First-principles data

luzonite-type In3GaAs4 [P-43m]; B3LYP (remark: doubtful: the run may have ended in a false, metastable or unconverged electronic or spin state); calculated electronic band gap 0.0 eV; vs measured: In3GaAs4 (alloy, F-43m): band gap 0.57 eV (13 K, photoluminescence)
GeSi2N4 [P21/m], V substituting for Si (site 1 of 2), 1 in 8; PBE; total magnetization of the cell 1 Bohr magnetons; maximum local spin moment 1.024 Bohr magnetons
rock-salt InN, (001) slab, 9.3 Å film; r2SCAN; mean density of states in a window of roughly ±0.2 eV centred on E_F 0.123 states/eV per atom
MnBi2Te4, Sn on the Bi site (SnBi) in a sheet, 12.5% Sn; PBEsol (remark: doubtful); vacuum work function 4.5 eV
Ni, (110) slab, 7.3 Å film; PBEsol; vacuum work function 4.6 eV; vs measured: work function 5.04 eV (fcc, single crystal, (110) face, photoemission)
AgTe2Se [I4/mmm]; PBEsol; formation energy 0.0 eV/atom
orthorhombic MoB4 [Immm]; LDA (VWN); mean density of states in a window of roughly ±0.2 eV centred on E_F 0.083 states/eV per atom
InGaS3 [Cm], (010) surface, 5.7 Å film; PBEsol; E_vac − E_CBM 4.7 eV
orthorhombic WMoN2 [Pmc21], neutral vacant N site (VN) (next to 2 Mo and 4 W), 32-atom cell; r2SCAN; mean radial displacement of the defect's first coordination shell (positive outward) -0.017 Å; maximum displacement of a host atom from its unrelaxed position 0.086 Å
rhombohedral In2PAs [R-3m], (11-20) slab, 3.9 Å film; MS2 (remark: doubtful: it includes the strain energy of another functional's geometry); surface energy γ 0.5 J m-2
cubic Pd3Au [Fm-3m]; EAM (force field); volume per atom 16 Å^3/atom
TiAl3O6 [R3]; PBEsol; formation energy -3.0 eV/atom
tetragonal HfZrSe4 [I-4m2], neutral vacant Zr site (VZr), 30-atom cell; PBEsol (remark: doubtful: the moment doesn't fit the electron count, so bands are partly filled on this k-mesh); total magnetization of the cell 1.173 Bohr magnetons; maximum local spin moment 0.070 Bohr magnetons
tetragonal WGe2 [I4/mmm], neutral vacant W site (VW), 27-atom cell; revTPSS; mean density of states in a window of roughly ±0.4 eV centred on E_F 0.244 states/eV per atom
monoclinic WSSe [Cm], 2D sheet, 1 layer; PBE+D3(BJ); E_vac − E_CBM 3.6 eV
trigonal Cd2PCl [P3m1], (11-20) slab, 4.3 Å film; PBE+D3(BJ); E_vac − E_CBM 3.7 eV
VSi2, (0001) thin film, about 11 Å thick, with Nb for the outermost V; PBEsol (remark: doubtful); mean density of states in a window of roughly ±0.2 eV centred on E_F 0.720 states/eV per atom
rhombohedral YGaAl2O6 [R32]; LDA (remark: doubtful: it includes the strain energy of another functional's geometry); formation energy -3.2 eV/atom
rhombohedral ZnCdSe2 [R3m], neutral vacant Cd site (VCd), 28-atom cell; PBEsol; mean radial displacement of the defect's first coordination shell (positive outward) -0.292 Å; maximum displacement of a host atom from its unrelaxed position 0.357 Å
hexagonal MoSeTe [P63mc], 2D sheet, 2 layers; HSEsol; calculated electronic band gap 1.2 eV
monoclinic ZnSiO3 [C2/m]; PBE; a 12.30 Å; b 2.853 Å; c lattice constant 5.816 Å; crystal density 4.785 g/cm³; mean nearest-neighbour distance 1.775 Å; lattice parameter β (conventional cell) 105.7 degrees; vs measured: ZnSiO3 (amorphous): density 3.86 g/cm³ (glass)
CuInGeSe4 [I-4], neutral Cu-on-In antisite, 35-atom cell; r2SCAN; calculated maximum bandgap in the neighbourhood of the Fermi energy 1.048 eV; calculated energy gap between occupied and unoccupied states 0.000 eV; vs measured: undoped CuInGeSe4 (tetragonal): band gap 1.26 eV
InGa2P3 [I-4m2], neutral P-on-Ga antisite, 30-atom cell; PBEsol; mean radial displacement of the defect's first coordination shell (positive outward) 0.033 Å; maximum displacement of a host atom from its unrelaxed position 0.120 Å
monoclinic Fe4Ni3PdB8 [Cm]; PBE; volume per atom 8 Å^3/atom
monoclinic HfTi3O8 [P2], Nb on the Ti site (NbTi) (site 2 of 3), 1 in 6; r2SCAN; a 4.669 Å; b 5.592 Å; c lattice constant 5.021 Å; average distance from the impurity site to the 6 nearest atoms 2.018 Å; relative change in volume per atom 1.888 %
AuInTe2 [P3m1], (11-20) surface, 4.6 Å film; PET-OMat-S (machine-learned potential); surface energy γ 0.1 J m-2
rhombohedral BiSbSeTe2 [R3m]; r2SCAN; calculated electronic band gap 0.2 eV
tetragonal NbMoCr2N2 [P4mm]; PET-OMat-S (machine-learned potential) (remark: without LO-TO splitting); top zone-centre optical mode 571 1/cm
CdHgS2 [Pmn21], (100) surface, 6.2 Å film; RPBE (remark: doubtful: it includes the strain energy of another functional's geometry); surface energy γ 0.1 J m-2
trigonal Hf2NbCN2 [P3m1], Mo on the Hf site (MoHf) (next to 6 N), 1 in 8; TPSS; mean density of states in a window of roughly ±0.4 eV centred on E_F 0.280 states/eV per atom
tetragonal GeTiO4 [P-421m], (100) slab, 6.8 Å film; PBE; E_vac − E_CBM 5.6 eV
monoclinic SnGeSi [Cm]; PBEsol; formation energy 0.1 eV/atom